DFT results

formula, space group, system, method, remark, result, measured
ZrVSe₂Te₂, -, sheet, PW91, -, density of states within about 0.2 eV of the Fermi level 0.561 states/eV per atom; spin polarisation near the Fermi level 56.95 %; largest spin moment on one atom 1.269 μB, -
PdCoOTe, R3m, -, DFT-PBEsol, -, density of states within about 0.2 eV of the Fermi level 0.655 states/eV per atom; mean Fermi velocity 3.221 10⁵ m/s; spin polarisation near the Fermi level -22.84 %; largest spin moment on one atom 1.999 μB, -
Mg₂CdWTe₆, Fm3̄m, -, DFT-PBEsol, -, density of states within about 0.2 eV of the Fermi level 0.993 states/eV per atom; energy relative to the Imm2 structure 447.0 meV/atom, -
VSnTe4, P3m1, -, DFT (LDA), -, density of states within about 0.2 eV of the Fermi level 0.787 states/eV per atom; spin polarisation near the Fermi level 51.71 %; largest spin moment on one atom 1.463 μB, -
K2Ge2CS, P3m1, on the lattice of K2Sn2CS, DFT (LDA), -, density of states within about 0.2 eV of the Fermi level 0.643 states/eV per atom, -
ordered PtGe₀.₅Si₀.₅, Pmc2₁, +2% biaxial strain in the (001) plane, DFT (LDA), -, density of states within about 0.2 eV of the Fermi level 0.260 states/eV per atom, -
O3-NaVS₂, R3̄m, on the lattice of NaCrS2, DFT-PBE, -, density of states within about 0.2 eV of the Fermi level 1.027 states/eV per atom; mean Fermi velocity 0.814 10⁵ m/s; spin polarisation near the Fermi level 99.93 %; largest spin moment on one atom 1.787 μB, -
sodium iron arsenide, P4/nmm, -2.4% biaxial strain in the (001) plane, DFT-PBE, "doubtful: the average over energy may be far from the value at the Fermi level itself, and can even change the other way", density of states within about 0.2 eV of the Fermi level 0.548 states/eV per atom, -
hafnium carbide, P3m1, -, optB88-vdW, -, density of states within about 0.2 eV of the Fermi level 0.339 states/eV per atom, -
TiTaC2, P4/mmm, -, DFT-r2SCAN, -, density of states within about 0.2 eV of the Fermi level 0.282 states/eV per atom; mean Fermi velocity 7.272 10⁵ m/s, -
LuOs₃B₂, P6/mmm, "+1.6% biaxial strain in the (10-10) plane, other dimensions held", DFT-r2SCAN, -, "density of states within about 0.2 eV of the Fermi level 0.531 states/eV per atom; energy relative to the unstrained cell 12.77 meV/atom; mean in-plane stress, positive in tension 9.332 GPa", -
BaTi2HfO6, P4/mmm, -, revTPSS, -, density of states within about 0.2 eV of the Fermi level 0.465 states/eV per atom, -
Cu4Co3Ni, P4/mmm, -, DFT-PBE, doubtful, density of states within about 0.2 eV of the Fermi level 1.097 states/eV per atom, -
face-centered cubic nickel, -, -, r2SCAN+rVV10, -, density of states within about 0.2 eV of the Fermi level 1.263 states/eV per atom; mean Fermi velocity 3.477 10⁵ m/s; spin polarisation near the Fermi level -77.35 %; shear modulus (Hill average) 109.6 GPa; Young's modulus (Hill average) 283.0 GPa; elastic constant C11 317.9 GPa, "shear modulus 80 GPa, Young's modulus 207 GPa, C11 261.4 GPa (single crystal, 4 K, 10 MHz pulse-echo)"
ScAg₂Cd, Fm3̄m, -, revPBE, -, density of states within about 0.2 eV of the Fermi level 0.674 states/eV per atom; mean Fermi velocity 5.001 10⁵ m/s, -
Li₂HfVO₄, P4/mmm, -, DFT-PBEsol, -, density of states within about 0.2 eV of the Fermi level 0.261 states/eV per atom; spin polarisation near the Fermi level 45.67 %; largest spin moment on one atom 1.697 μB, -
NbMo₂Se₄, C2/m, +1% uniaxial strain along [001], DFT-PBEsol, -, "density of states within about 0.2 eV of the Fermi level 0.554 states/eV per atom; energy relative to the unstrained cell 0.642 meV/atom; uniaxial stress, positive in tension 1.328 GPa", -
Co₂Cu₃, R3̄m, +3% biaxial strain in the (0001) plane, LAK, -, density of states within about 0.2 eV of the Fermi level 0.498 states/eV per atom; spin polarisation near the Fermi level -48.00 %; largest spin moment on one atom 1.995 μB, -
PbSiGe₂, P4̄m2, -, DFT-PBE, -, density of states within about 0.2 eV of the Fermi level 0.102 states/eV per atom, -
CrMoO6, P4/mmm, -, DFT (LDA), -, density of states within about 0.2 eV of the Fermi level 0.460 states/eV per atom, -
NbWMoS₆, Cm, "+2% biaxial strain in the (100) plane, other dimensions held", GFN1-xTB (tight binding), -, density of states within about 0.2 eV of the Fermi level 0.663 states/eV per atom, -
Sn₂S₂SeTe, P3m1, -, PBE+D3(BJ), -, density of states within about 0.2 eV of the Fermi level 0.274 states/eV per atom, -
Ba₂MnFeO₆, P4/mmm, +3% biaxial strain in the (001) plane, DFT-r2SCAN, -, density of states within about 0.2 eV of the Fermi level 0.131 states/eV per atom; spin polarisation near the Fermi level 63.35 %; largest spin moment on one atom 3.104 μB, -
Ti3Bi, P63/mmc, -1% biaxial strain in the (0001) plane, DFT-PBE, -, "density of states within about 0.2 eV of the Fermi level 1.582 states/eV per atom; energy relative to the unstrained cell 2.314 meV/atom; mean in-plane stress, positive in tension -1.915 GPa", -